Q: What does PBE+U give for triclinic Co$_3$K$_2$Rb$_2$O$_5$ (space group P$\bar{1}$)?
A: The cell volume per atom is 17.3 Å^3/atom.

Q: What does r2SCAN meta-GGA give for monoclinic NbTaScYO$_8$ (space group P2)?
A: The directional harmonic mean hole mass ⟨1/m$_h$*⟩⁻¹ is 2.041 m0.

Task: estimate the DFT-LDA result for rhombohedral CdK$_4$P$_2$ (space group R$\bar{3}$m).
Answer: cell volume per atom 33.3 Å^3/atom

Task: estimate the MACE-MPA-0 (machine-learned potential) result for ordered Ba<sub>0.5</sub>Ca<sub>0.5</sub>HfO<sub>3</sub> (space group P4/mmm).
Answer: stiffness matrix element C44 66.03 GPa, Poisson's ratio from the Hill-averaged bulk and shear moduli 0.275, polycrystalline longitudinal sound velocity 6.184 km s⁻¹, v$_t$ (polycrystal) 3.444 km s⁻¹ and θ$_D$ from the mean sound velocity 470.2 K

Task: estimate the PET-OMat-S (machine-learned potential) result for orthorhombic AgRb$_4$Cl$_5$ (space group Immm).
Answer: formation energy -1.75 eV atom⁻¹

Task: estimate the r2SCAN meta-GGA result for tetragonal NbHfBa$_2$O$_6$ (space group P4/mmm).
Answer: calculated bandgap energy 0.00 eV

Task: estimate the GGA-PBE result for Zr3CrCo8 (space group R3m).
Answer: total magnetic moment per atom 0.74 μB/atom

Q: What does LAK give for orthorhombic TaSiCSn (space group Pmm2) (under 20 GPa pressure)?
A: The calculated bandgap energy is 0.00 eV.

Q: What does GGA-PBEsol give for orthorhombic AlGaAg$_2$S$_4$ (space group Aem2) (remark: doubtful: it includes the strain energy of another functional's geometry)?
A: The energy per atom referenced to the I$\bar{4}$ atomic arrangement is 58.68 meV per atom.

Q: What does rigid-ion Morse (force field) give for Mg4Zn3O7 (space group R3m)?
A: The cell volume per atom is 9.3 Å^3/atom.

Q: What does GGA-PBEsol give for Ga3As2Sb (space group I-4m2)?
A: The formation energy is -0.22 eV atom⁻¹.

Task: estimate the CHGNet 0.3.0+D3(BJ) (machine-learned potential) result for orthorhombic ZnMg$_2$O$_3$ (space group Immm) ((001) plane strained biaxially by +4.5%, remaining dimensions unchanged).
Answer: energy relative to the unstrained structure 40.28 meV per atom and avg. in-plane stress (+ = tension) 13.91 GPa

Q: What does r2SCAN meta-GGA give for a sheet of Mo2SSe3 (-1% uniaxial strain in its plane, at right angles to a shortest lattice vector) (remark: doubtful)?
A: The conduction band minimum below the vacuum level is 3.71 eV.

Q: What does SevenNet-l3i5 (machine-learned potential) give for hexagonal Ni$_3$Mn$_3$GeP$_2$ (space group P$\bar{6}$)?
A: The minimum optical phonon frequency ω$_{min}$ at the Γ point (imaginary modes negative) is 130.2 cm⁻¹.

Task: estimate the GGA-PBEsol result for monoclinic In$_4$GaAs$_5$ (space group Cm).
Answer: formation energy -0.21 eV atom⁻¹

Q: What does GGA-PBE give for TiTaC2 (space group R-3m) (+1% biaxial strain in the (0001) plane, other dimensions held)?
A: The calculated bandgap energy is 0.00 eV.

Task: estimate the GGA-PBE result for hexagonal Be$_3$TlPBi$_2$ (space group P$\bar{6}$m2).
Answer: formation energy 0.15 eV atom⁻¹

Task: estimate the GFN1-xTB (tight binding) result for B4NP3 (space group Pmm2) (remark: without LO-TO splitting).
Answer: top zone-centre optical mode 870 cm⁻¹

Q: What does GGA-PBEsol give for orthorhombic PtTi$_2$Ba$_4$O$_{10}$ (space group Cmce) (uniaxially strained by +2% along [010])?
A: The cell parameter a is 5.715 angstrom, the b-axis lattice constant is 13.53 angstrom, the c lattice constant is 12.95 angstrom, the ρ$_{calc}$ is 6.636 g/cc, the mean nearest-neighbour distance is 2.115 angstrom and the minimum first-shell distance around O is 1.786 angstrom.
Experimentally, PtTi2Ba4O10 (Cmce) has a = 5.77, b = 13.33, c = 13.09 Å (on the paper's own axes).

Task: estimate the rVV10 result for tetragonal NbTiPb$_2$O$_6$ (space group P4/mmm).
Answer: D(E) averaged from about 0.2 eV below to about 0.2 eV above E$_F$ 0.259 states/eV per atom and highest spin magnetic moment among all atomic sites 0.052 μ_B

Q: What does GGA-PBE give for a nanosheet of CrVCl$_6$ (in-plane uniaxial ε = +1%, ⊥ shortest lattice translation)?
A: The highest spin magnetic moment among all atomic sites is 2.714 μ_B.

Task: estimate the WC result for ordered Ba<sub>0.5</sub>Ca<sub>0.5</sub>TiO<sub>3</sub> (space group Amm2).
Answer: cell volume per atom 12.4 Å^3/atom

Q: What does GGA-PBE give for monoclinic Bi$_2$Sn$_2$Ni$_3$ (space group Cm)?
A: The cell volume per atom is 20.4 Å^3/atom.

Task: estimate the GGA-PBEsol result for orthorhombic W$_4$Nb (space group Fmmm).
Answer: D(E) averaged from about 0.2 eV below to about 0.2 eV above E$_F$ 0.412 states/eV per atom

Q: What does GFN1-xTB (tight binding) give for hexagonal W$_2$S$_3$Se (space group P$\bar{6}$m2) (ordered P$\bar{6}$m2 structure with 20% unlike-atom pairs) (remark: doubtful: it relaxed to a cell whose proportions differ from the given one's by over 8%)?
A: The cell volume per atom is 17.4 Å^3/atom.

Q: What does HSE06 hybrid DFT give for orthorhombic Cr$_2$LiNaF$_8$ (space group Immm)?
A: The highest spin magnetic moment among all atomic sites is 2.392 μ_B.

Task: estimate the GGA-PBEsol result for AlMo$_3$C$_2$ MAX phase (-2.4% isotropic strain within the (0001) plane).
Answer: D(E) averaged from about 0.4 eV below to about 0.4 eV above E$_F$ 0.755 states/eV per atom and avg. in-plane stress (+ = tension) -9.046 GPa

Task: estimate the GGA-PBEsol result for hexagonal TaN (space group P6$_3$/mmc) (-3% isotropic strain within the (0001) plane).
Answer: cell volume per atom 10.1 Å^3/atom
Experiment gives unstrained TaN (P63/mmc) a volume of 9.89 Å³/atom (diffraction).

Q: What does PET-OMat-S (machine-learned potential) give for baddeleyite TiO$_2$ (-1.6% isotropic strain within the (001) plane)?
A: The energy relative to the unstrained structure is 6.158 meV per atom and the avg. in-plane stress (+ = tension) is -6.418 GPa.

Q: What does PET-OMAD-S (machine-learned potential) give for tetragonal Cu$_4$NaSe$_3$ (space group P4/mmm)?
A: The formation energy is -0.29 eV atom⁻¹.

Task: estimate the PBE0@PBE result for MgCdS2 (space group P3m1).
Answer: calculated bandgap energy 3.57 eV

Task: estimate the GGA-PBEsol result for GaAlNSb (space group Pmm2).
Answer: D(E) averaged from about 0.2 eV below to about 0.2 eV above E$_F$ 0.307 states/eV per atom and mean magnitude of the group velocity on the Fermi surface 7.613 10⁵ m/s